compound; space group; system; method; remark; result; measured
C54 Al2Ru; -; at a pressure of 8 GPa; PET-OMAD-S (machine-learned potential); -; bulk modulus K 199 GPa; -
triclinic RuLaCa2O6; P-1, no. 2; -; WC; not the ground state; net magnetization 0.30 μ_B/atom; -
hexagonal Al3Pd2RuZr3; P-62m, no. 189; -; GGA-PBEsol; -; E_form -0.70 eV/atom; -
CaMgSbH; P4/nmm; on the lattice of CaMgBiH; TPSSh; -; calculated bandgap energy 0.87 eV; -
triclinic BiSc2Sb5S12; P1, no. 1; -; r²SCAN; -; "max. Γ phonon freq. (computed cell) 376.9 1/cm; mixing enthalpy with respect to R-3 ScBi3S6 and R-3 ScSb3S6 1.781 meV per atom"; -
trigonal ZnMnBaF6; P312, no. 149; -; HSE; -; largest local magnetic moment (spin contribution) 4.465 μB; -
tetragonal ordered BeS0.5Se0.5; P-4m2, no. 115; at a pressure of 2 GPa; HSE; -; calculated smallest direct gap 3.577 eV; -
Ba2AgAuO4; C2/m; -; OFR2; -; directional harmonic mean hole mass ⟨1/mh*⟩⁻¹ 1.357 m₀; -
tetragonal Sn2Ag2Ba; I4/mmm, no. 139; biaxially strained by +1.5% in the (100) plane, cell otherwise fixed; HSE; -; "average DOS within approximately ±0.2 eV of the Fermi level 0.347 states/eV per atom; energy difference ΔE with respect to the unstrained lattice 4.315 meV per atom; average in-plane stress (tensile positive) 1.682 GPa"; -
L12 SnPt3; -; under biaxial strain of -2% in the (001) plane; GGA-PBEsol; without LO-TO splitting; top zone-centre optical mode 188 1/cm; -
HInS2; R3m; -; PBEsol+D3(BJ); -; "directional harmonic mean hole mass ⟨1/mh*⟩⁻¹ 0.873 m₀; c11 85.89 GPa; c12 37.25 GPa; c13 24.84 GPa; c33 100.3 GPa"; -
trigonal TeBiI; P3m1, no. 156; -; rVV10; -; average volume per atom 39.1 Å^3/atom; -
trigonal CdSrS2O8; P-3m1, no. 164; -; MACE-MPA-0 (machine-learned potential); -; "c44 20.77 GPa; Hill-averaged Poisson ratio 0.351; longitudinal wave speed cL in a polycrystal 4.740 km s⁻¹; transverse sound velocity vt of the polycrystalline aggregate 2.268 km s⁻¹; ΘD (elastic) 307.2 K"; -
NaNiO2; P21/c; -; PBEsol+SOC; -; "average DOS within approximately ±0.2 eV of the Fermi level 0.209 states/eV per atom; largest local magnetic moment (spin contribution) 0.703 μB; largest absolute orbital contribution to an atom's magnetic moment 0.041 μB"; NaNiO2 (monoclinic Jahn-Teller distorted layered structure, C2/m): ordered moment 1 μB (powder, for Ni, neutron diffraction)
rhombohedral ZnPt3CaSr; R3m, no. 160; uniaxial strain ∥ [1-100]: -1.5%; HSE; -; average volume per atom 19.1 Å^3/atom; -
monoclinic ordered MgTe0.25S0.75; Cm, no. 8; -; HSE; -; "max. Γ phonon freq. (computed cell) 343.5 1/cm; mixing enthalpy with respect to P63mc MgTe and P63mc MgS 49.27 meV per atom"; -
HfO2; Pca21; -2% uniaxial strain along [010]; HSE; -; calculated smallest direct gap 6.217 eV; unstrained HfO2 (monoclinic, P21/c): smallest direct gap 5.61 eV (powder, 300 K, diffuse reflectance)
orthorhombic Pd2V; Immm, no. 71; -; PET-OMAD-S (machine-learned potential); without LO-TO splitting; top zone-centre optical mode 234 1/cm; -
monoclinic gallium orthovanadate; P2/c, no. 13; -; r²SCAN; -; E_form -2.29 eV/atom; -
LiAgGa2Se4; I-42m; -; PET-OMAD-S+D3(BJ) (machine-learned potential); without LO-TO splitting; top zone-centre optical mode 414 1/cm; -
cubic ordered Hg0.25Zn0.75S; P-43m, no. 215; -; PET-OMAD-S (machine-learned potential); -; average volume per atom 20.6 Å^3/atom; -
tetragonal Zn2NaRbP2; P4mm, no. 99; -; r²SCAN+D4; -; E_form -0.48 eV/atom; -
Sr5MgS6; C2/m; +2.4% uniaxial strain along [010], other dimensions held; HSE06+BSE; -; index of refraction at 589 nm (excitons included) 2.369; -
monoclinic ZnAg2SiS2Te2; C2, no. 5; -; vdW-DF-C09; -; average volume per atom 24.0 Å^3/atom; -